Calculated properties

## delta-tungsten mononitride in P-6m2
optB88-vdW results
average volume per atom: 10.4 Å^3/atom
experimental value: volume 10.23 Å³/atom (diffraction)

## Sc6BSnSi in P-6
revPBE results
average volume per atom: 20.6 Å^3/atom

## Pb3HfTi2O9 in P4mm
PBE results
average volume per atom: 14.3 Å^3/atom

## TaNbO5 in P21/m
CHGNet 0.3.0 (machine-learned potential) results
average volume per atom: 14.3 Å^3/atom

## ordered Zr0.25Ti0.75O2 in C222, +3% biaxial strain parallel to (010)
PET-OMat-S (machine-learned potential) results
average volume per atom: 12.7 Å^3/atom

## Hf2N2O in Cmc21
r²SCAN results
average volume per atom: 20.1 Å^3/atom

## InNaCs2I6 in P4/mmm, external pressure of 0.5 GPa
PET-MAD-S 1.6 (machine-learned potential) results
average volume per atom: 43.1 Å^3/atom

## ordered HgS0.75Se0.25 in P3m1
PBE results
average volume per atom: 28.0 Å^3/atom